[GLLB-SC] ordered Mg0.5Hg0.25Zn0.25S (space group I-42m, no. 121), +0.75% [100]/[001] shear strain: directional harmonic mean hole mass ⟨1/mh*⟩⁻¹ = 0.551 m_e
[WC] In2Sc3GaN6 (space group Pm, no. 6): directional harmonic mean hole mass ⟨1/mh*⟩⁻¹ = 0.470 m_e
[TPSS] ordered Ag2Si0.5Ge0.5S3 (space group Cm, no. 8): directional harmonic mean hole mass ⟨1/mh*⟩⁻¹ = 1.005 m_e
[DFT (r2SCAN)] Sr3Mg2Li2As4 (space group P-3m1, no. 164): directional harmonic mean hole mass ⟨1/mh*⟩⁻¹ = 0.349 m_e
[DFT-PBEsol] alpha-dimagnesium tricarbide, biaxially strained by -2% in the (001) plane (remark: doubtful): directional harmonic mean hole mass ⟨1/mh*⟩⁻¹ = 1.298 m_e
[r2SCAN+D4] C8H10N14O4 (space group P-1, no. 2): directional harmonic mean hole mass ⟨1/mh*⟩⁻¹ = 1.841 m_e
[SCAN+rVV10] CsBaP (space group F-43m, no. 216): directional harmonic mean hole mass ⟨1/mh*⟩⁻¹ = 1.031 m_e, median optical transition energy E_med = 3.477 eV
[DFT-PBEsol] tetragonal strontium tin oxide (space group I4/mcm, no. 140), uniaxial ε_[110] = -3.6%, ε⊥ = 0 (remark: doubtful): directional harmonic mean hole mass ⟨1/mh*⟩⁻¹ = 1.565 m_e
[MS2] CaGa2S4 (calcium gallium sulfide) (space group I422, no. 97): directional harmonic mean hole mass ⟨1/mh*⟩⁻¹ = 0.804 m_e
[DFT (LDA)] Ti2PdS6 (space group P-1, no. 2) (remark: doubtful: the gap is so narrow that the bands may be inverted): directional harmonic mean hole mass ⟨1/mh*⟩⁻¹ = 0.941 m_e
[DFT (r2SCAN)] alpha-divanadium pentoxide (space group Pmmn, no. 59), +1.5% [001]/[010] shear strain: directional harmonic mean hole mass ⟨1/mh*⟩⁻¹ = 2.529 m_e, strain energy Es = 0.352 meV/atom, stress in shear = 0.599 GPa
[PBEsol+D3(BJ)] NaAs3O4I2 (space group Amm2, no. 38), under 8 GPa: directional harmonic mean hole mass ⟨1/mh*⟩⁻¹ = 0.517 m_e
[GLLB-SC] α-SnSe (space group Pnma), +2.25% shear strain between [010] and [001]: directional harmonic mean hole mass ⟨1/mh*⟩⁻¹ = 0.347 m_e [lab value: unstrained SnSe (Pnma): hole mass 0.35 m_e (photoemission)]
[r2SCAN+D3(BJ)] Xe (xenon) (space group Fm-3m, no. 225) (remark: doubtful): directional harmonic mean hole mass ⟨1/mh*⟩⁻¹ = 1.520 m_e
[DFT-PBEsol] YTaN2O (space group P4mm), at 10 GPa: directional harmonic mean hole mass ⟨1/mh*⟩⁻¹ = 0.383 m_e
[DFT-PBEsol] lithiotantite (LiTa3O8) (remark: doubtful: two programs disagree under PBEsol): directional harmonic mean hole mass ⟨1/mh*⟩⁻¹ = 2.149 m_e